Boltzmann equation in r2SCAN predicts that Rh2CaO4 (Pnma) has a relative coherence contribution to the lattice thermal conductivity at 300 K (BTE, r2SCAN) of 3 %, a BTE-calculated mean phonon thermal conductivity κ_ph at 300 K using the r²SCAN functional of 14.23 W m⁻¹ K⁻¹, a κ_L anisotropy (max/min) at 300 K from the r²SCAN phonon BTE of 3.49, a lattice thermal conductivity along the least conductive direction at 300 K (BTE, r2SCAN) of 7.31 W m⁻¹ K⁻¹, a r2SCAN BTE mode-averaged phonon linewidth normalized by frequency at 300 K of 1.2 % and a r2SCAN lattice thermal conductivity at 300 K for a grain size of 20 nm of 5.6 W m⁻¹ K⁻¹.
In the lab, PbTe (Fm-3m) shows a smallest direct gap of 0.32 eV (rocksalt, 300 K, direct). r2SCAN+rVV10 predicts that B1 PbTe has a calculated minimum direct energy gap of 1.02 eV.
r2SCAN's bands fitted to HSE06's (without spin-orbit coupling) predicts that beta-BiI (C2/m) (temperature: 600, bands: hse06, doping: 20) has a HSE06 band gap of the band structure used (negative for band overlap) of 1.24 eV.
r2SCAN predicts that SnSe (Ama2) has a m_e* of 0.21 m_e.
r2SCAN+rVV10 gives Ba2AsBr (R-3m) a pressure dependence of the mean index of refraction d⟨n⟩/dP of 36.07 10⁻³ per GPa, a maximum stress-optic coefficient of 14.68 per TPa, a maximum acousto-optical figure of merit n⁶p²/(ρv³) for longitudinal sound waves of 81.4 10⁻¹⁵ s³/kg and a largest Brillouin scattering figure of merit n⁷p²/ρv of 1079.7 10⁻⁹ m² s/kg.
Experimentally, PbS (Fm-3m) has a band gap of 0.41 eV (powder, diffuse reflectance). Experimentally, PbS (rocksalt, Fm-3m) has a smallest direct gap of 0.41 eV (300 K). HSE06 gives PbS (Cmcm) a calculated minimum direct energy gap of 1.68 eV and a calculated band gap including spin-orbit coupling of 1.29 eV.
r2SCAN gives AlAgZr (F-43m) a crystallographic density D_x of 6.01 g cm⁻³, a formation energy with respect to competing phases of 240 meV per atom and a cohesive energy of 4.18 eV per atom.
r2SCAN predicts that Ti5C3N2 (R-3m) has a formation energy per atom of -1.40 eV per atom.
r2SCAN predicts that HgMgCa (Pnma) has a solar absorption efficiency of a flat surface of 28 %, a plasmonic quality factor −ε_1/ε_2 at 350 nm of 1.10, a reflectance at 350 nm of 59 %, a daylight transmittance at a film thickness of 10 nm of 32 % and a difference in reflectivity between polarization directions at a wavelength of 350 nm of 19 points.
PBE predicts that AlZr2Hf (P4/mmm) has a mean atomic volume of 20.8 Å³/atom.
Boltzmann equation in PET-MAD, on a structure that the potential relaxed and DFT didn't predicts that Y2Mg3P4 (P3m1) (temperature: 300) has a mean lattice thermal conductivity κ_L at 300 K (BTE, machine learning potential) of 3.92 W m⁻¹ K⁻¹, a κ_L along the highest-κ_L direction (BTE, MLIP, 300 K) of 4.85 W m⁻¹ K⁻¹, a min. principal κ_L (300 K, BTE, MLIP) of 2.06 W m⁻¹ K⁻¹, a ratio of maximum to minimum directional lattice thermal conductivity at 300 K from the Boltzmann transport equation with a machine learning interatomic potential of 2.35, a directionally averaged lattice thermal conductivity κ_L of the isotopically pure crystal at 300 K from the phonon BTE with an ML potential of 3.95 W m⁻¹ K⁻¹ and a mode-averaged relative phonon linewidth ⟨Γ/ω⟩ (MLFF + BTE, 300 K) of 2.1 %.
LDA gives YPd2Ga3 (P6/mmm) a formation energy per atom of -0.80 eV per atom.
r2SCAN gives Nb4CrTe4 (I4/m) a calculated bandgap energy of 0.24 eV.
r2SCAN predicts that ScNa3Br6 (P2_1/c) has a formation energy per atom of -1.86 eV per atom.
time-dependent LDA gives KSCl5 (C2) an energy of the dominant peak in the electron energy-loss spectrum from time-dependent DFT of 23.1 eV.
r2SCAN predicts that FeOCl-type ZrNCl has a formation energy per atom of -2.08 eV per atom.
r2SCAN, for the best-conducting or the mean polarisation predicts that Cu4BaRaAs4 (Cmmm) has an energy of the lowest-lying plasmon mode for the most conducting or the mean polarization of 1.68 eV.
r2SCAN predicts that L10 IrV (P4/mmm) has a highest magnetic moment on any atom of 0.67 Bohr magnetons, a magnetization of 0.00 T, an abs(P(E_F)) of 0.0 % and a magnetic energy difference ΔE = E_other − E_FM (lowest-energy other order) of -15 meV per magnetic atom.
r2SCAN predicts that MoTeO6 (R-3) has an electronic part of the relative permittivity (ε_el) of 6.40.
an independent-particle absorption spectrum (r2SCAN+rVV10, shifted to HSE06's gap) gives rhombohedral Sn2K2O3 (R-3m) (gap: HSE06, wavelength: 589, thickness: 500) a calculated absorption onset relative to the band gap of 0.02 eV, a variation of the optical absorption onset with polarisation of 0.91 eV, an α at λ = 589 nm of 5.49 per μm, a theoretical maximum solar cell efficiency for a film 500 nm thick of 28.9 %, a n(589 nm) of 2.37 and a birefringence at 589 nm of 0.320.
Measurements on GaInP2 (partially ordered, R3m) find an electron mass of 0.08 m_e (film, from linear shift of interface free-electron to acceptor line in GaAs/GaInP2 heterostructure, magneto-photoluminescence). r2SCAN+rVV10 gives CuPt-ordered GaInP2 a m_e* of 0.13 m_e.
strained cells' stresses (r2SCAN) predicts that TaTiInO6 (Pc) (temperature: 300, bands: hse06, carriers: holes, doping: 19) has a P-wave modulus (AMSET input) of 272 GPa.
r2SCAN+D4 predicts that Ti2ZrS6 (C2/m) has a calculated bandgap energy of 0.52 eV.
r2SCAN gives PbTlRh4Y2 (R-3m) a highest magnetic moment on any atom of 0.22 Bohr magnetons, a magnetization of 0.06 T, an abs(P(E_F)) of 55 % and a magnetic energy difference ΔE = E_other − E_FM (lowest-energy other order) of 5 meV per magnetic atom.
the Bethe-Salpeter equation (on r2SCAN's bands) predicts that ZnSb2O4 (P42/mbc) (gap: G0W0) has an E_b^BSE (lowest singlet exciton) of 0.457 eV, an energy separation from S_1 to the first bright excitonic state of 278 meV, an E(first non-dark singlet) − E(S_1) of 183 meV and an E(S_1) − E(T_1) of 240.3 meV.
r2SCAN+rVV10 predicts that BiOF (Pnma) has a formation energy per atom of -2.00 eV per atom.
an independent-particle absorption spectrum (r2SCAN, shifted to HSE06's gap) predicts that Au2NaKH6 (Cmme) (remark: by direct transitions alone, 0.08 eV above the indirect gap) has a threshold energy hν for an absorption coefficient of 1 per micron of 1.81 eV.
PBEsol predicts that PbPdCs (P2_1/m) has a crystallographic density D_x of 7.19 g cm⁻³ and a density of states at the Fermi energy of 0.28 per eV per atom.
r2SCAN predicts that ZnLiKS2 (I-4m2) has a highest hole effective mass in any crystal direction of 2.26 m_e, a splitting between the top two valence bands at the VBM of 0.39 eV, a minimum direct CB1–CB2 splitting near the CBM of 1.13 eV, a smallest energy separation to the next band among states near the valence band maximum of 0.00 eV, a splitting between the spin-up and spin-down conduction band minima of 0.00 eV and an abs(E_v↑ − E_v↓) of 0.00 eV.
HSE06 predicts that Sr2H2IBr (P4mm) has a calculated minimum direct energy gap of 4.63 eV.
r2SCAN gives Cd2Sr3 (P4/mbm) a solar absorption efficiency of a flat surface of 27 %, a plasmonic quality factor −ε_1/ε_2 at 633 nm of 1.62, a reflectance at 633 nm of 74 % and a daylight transmittance at a film thickness of 10 nm of 54 %.
r2SCAN gives half-Heusler IrZrSb a m_e* of 0.44 m_e.